DFT results

[LDA] hcp iridium, under 5 GPa: cell volume per atom = 13.9 A^3/atom [lab value: Ir (Fm-3m) at ambient pressure: volume 14.15 Å³/atom (diffraction)]
[rigid-ion Morse (force field)] Mg2 O3 Zn1 in P-6m2: cell volume per atom = 11.1 A^3/atom
[PBE+D3(BJ)] HfSSe in P3m1: cell volume per atom = 22.9 A^3/atom
[GGA-PBEsol] Bi1 Cu1 O2 in P4mm, under 8 GPa: cell volume per atom = 12.7 A^3/atom
[GGA-PBEsol] Mo6MnSe8 in R-3: cell volume per atom = 19.3 A^3/atom
[GGA-PBE] As1 Li5 in R32: cell volume per atom = 16.4 A^3/atom
[GFN1-xTB (tight binding)] zinc-blende SiGe in F-43m, -1.5% biaxial strain in the (001) plane: cell volume per atom = 22.8 A^3/atom
[MACE-MPA-0 (machine-learned potential)] ε-LiV2O5: cell volume per atom = 12.6 A^3/atom [lab value: LiV2O5 (Cmcm): volume 12.53 Å³/atom (diffraction)]
[PET-OMat-S (machine-learned potential)] Mn3FePd3Ni in Imm2, -1.5% uniaxial strain along [100] (remark: not the ground state): cell volume per atom = 14.1 A^3/atom
[rigid-ion Morse (force field)] ordered Mg0.5Zn0.5SiO3 in R3, (10-10) biaxial strain, ε = +1.5%: cell volume per atom = 9.3 A^3/atom
[GGA-PBEsol] copper(II) selenide in F-43m: cell volume per atom = 19.8 A^3/atom [lab value: CuSe (P63/mmc): volume 19.31 Å³/atom (diffraction)]
[r²SCAN] vacancy-ordered double perovskite Cs2SnCl6 in Fm-3m: cell volume per atom = 31.8 A^3/atom [lab value: volume 30.78 Å³/atom (diffraction)]
[GGA-PBE] Ta2NbAsO10 in Amm2, -1.5% biaxial strain in the (001) plane: cell volume per atom = 16.0 A^3/atom
[GGA-PBEsol] CuAlCr4S8 in F-43m, at 8 GPa: cell volume per atom = 15.8 A^3/atom
[GGA-PBEsol] Al4 C6 Hf3 in R-3m, (0001) biaxial strain, ε = -0.75%: cell volume per atom = 11.6 A^3/atom
[MACE-MPA-0 (machine-learned potential)] Ge3 Ru6 Si3 Ti1 in P3m1: cell volume per atom = 14.9 A^3/atom
[GGA-PBE] Al1 Cu2 Ni1 in Cmmm, (010) biaxial strain, ε = -3%: cell volume per atom = 12.1 A^3/atom
[GGA-PBE] ordered ZrNbSi1.5Ge0.5 in Pm: cell volume per atom = 16.9 A^3/atom
[GGA-PBEsol] lutetium tantalate in I-4m2: cell volume per atom = 14.0 A^3/atom [lab value: LuTaO4 (P2/c): volume 11.92 Å³/atom (diffraction)]
[PET-OMat-S (machine-learned potential)] As3 Cd4 Rb1 in R-3m, (0001) biaxial strain, ε = -1%: cell volume per atom = 28.1 A^3/atom [lab value: unstrained As3 Cd4 Rb1 (R-3m): volume 26.70 Å³/atom (200 K, diffraction)]
[GGA-PBE] ordered SrHf0.5Ti0.5O3 in Amm2, (001) biaxial strain, ε = -1%: cell volume per atom = 13.3 A^3/atom
[GGA-PBEsol] Co6 Ge6 Ti1 in P6/mmm, (0001) biaxial strain, ε = -4.5%: cell volume per atom = 11.7 A^3/atom
[GGA-PBEsol] N8 W1 Zr7 in P-3m1: cell volume per atom = 11.9 A^3/atom
[PET-MAD-S 1.6 (machine-learned potential)] Li1 Nb1 S3 in R3c: cell volume per atom = 19.4 A^3/atom